Calculated properties

Formula & Symmetry & System & Theory & Remark & Result & experimental value \\
\hline
A15 V3Ge & Pm-3n & -0.5% uniaxial strain along [001] & TM & - & electronic density of states near the Fermi level (within about 0.2 eV) 1.484 states/eV per atom; E_strain 0.296 meV per atom; stress along the uniaxial loading direction (positive for tension) -1.209 GPa & - \\
ZrVRu₂ & P4/mmm & - & HSE06 & - & electronic density of states near the Fermi level (within about 0.4 eV) 0.477 states/eV per atom; spin polarization ratio near the Fermi energy 63.56 %; largest atomic spin magnetic moment 1.727 μB; ΔH_mix relative to VRu (Pm3̄m) and ZrRu (Pm3̄m) 41.92 meV per atom & - \\
ordered Ca₀.₈Ba₀.₂Te & I4/mmm & - & optB88-vdW & - & computed minimum direct energy gap 1.523 eV & - \\
AlNi & Cmmm & - & SevenNet-0 (machine-learned potential) & - & highest Γ-point phonon frequency of the simulation cell 375.9 1/cm & - \\
barium triselenide (BaSe₃) & P4̄2₁m & +3.6% uniaxial strain along [100], other dimensions held & HSE06 & - & computed minimum direct energy gap 1.877 eV & unstrained BaSe3 (P-421m): smallest direct gap = 1.7 eV (powder, optical absorption edge) \\
Pt₄Ge & Cmmm & - & MACE-MPA-0 (machine-learned potential) & - & highest Γ-point phonon frequency of the simulation cell 244.5 1/cm & - \\
Sc4RhIn & P4/mmm & - & PBEsol & - & softest optical mode frequency at q = 0 (negative if unstable) 73.06 1/cm & - \\
Sc₂RuIn & P4/mmm & at 1 GPa & LDA & - & softest optical mode frequency at q = 0 (negative if unstable) 111.3 1/cm & - \\
HfSi₅C₆ & R3 & +1.5% biaxial strain in the (0001) plane & PBEsol & - & mean atomic volume 11.3 Å^3/atom & - \\
Cs₂PbF₆ & P3̄m1 & at 6 GPa & r2SCAN & - & low-frequency dielectric constant 5.6 & - \\
Ca2NiPtGa & Imm2 & at 1.5 GPa & r2SCAN & - & maximum distance from Ca to its first-shell neighbors 3.534 Å; volume change -1.909 % & - \\
Zr3Ti3Te4 & Amm2 & - & r2SCAN+D3(BJ)-ATM & - & electronic density of states near the Fermi level (within about 0.4 eV) 0.662 states/eV per atom; ΔH_mix relative to Zr₃Te₂ (I4/mmm) and Ti₃Te₂ (I4/mmm) 41.33 meV per atom & - \\
AgGeP & R3m & - & BEEF-vdW & - & single-crystal elastic constant C13 18.46 GPa; single-crystal elastic constant C33 199.4 GPa; single-crystal elastic constant C44 7.97 GPa; ν (Hill average) 0.301 & - \\
LaPtCuGa & R3m & - & r2SCAN & - & formation enthalpy -0.74 eV atom⁻¹ & - \\
NiAs-type AlP & P63/mmc & at 4 GPa & OFR2 & - & computed energy band gap 0.00 eV & AlP (F-43m) at ambient pressure: band gap = 2.45 eV (300 K) \\
BeTe & F-43m & - & HSE06 & doubtful: it includes the strain energy of another functional's geometry & formation enthalpy -0.49 eV atom⁻¹ & - \\
Ba₂SrCa₃As₆ & R32 & - & PET-MAD-S 1.6+D3(BJ) (machine-learned potential) & - & bulk modulus B 43 GPa & - \\
Cs2Rb2Mg3CdP4 & Fmm2 & - & r2SCAN & - & average electron effective mass 0.28 m_0 & - \\
Ga₂AlBN₄ & P4̄2m & - & SOGGA & - & formation enthalpy -0.82 eV atom⁻¹ & - \\
LuH2Br & R-3m & - & optPBE-vdW & - & mean atomic volume 15.1 Å^3/atom & - \\
tellurium hexafluoride (TeF₆) & Im3̄m & at 8 GPa & HSE06+D3 & without LO-TO splitting & highest Γ-point phonon frequency 782 1/cm & - \\
Y2Se3 & C2/m & - & r2SCAN & - & mean atomic volume 28.9 Å^3/atom & - \\
BaNi₂P₂ & I4/mmm & +3.6% biaxial strain in the (001) plane & HSE12 & - & softest optical mode frequency at q = 0 (negative if unstable) -76.67 1/cm & - \\
Al₃PSb₂ & P3m1 & +0.8% uniaxial strain along [0001] & LC-ωPBE & - & computed minimum direct energy gap 5.441 eV & - \\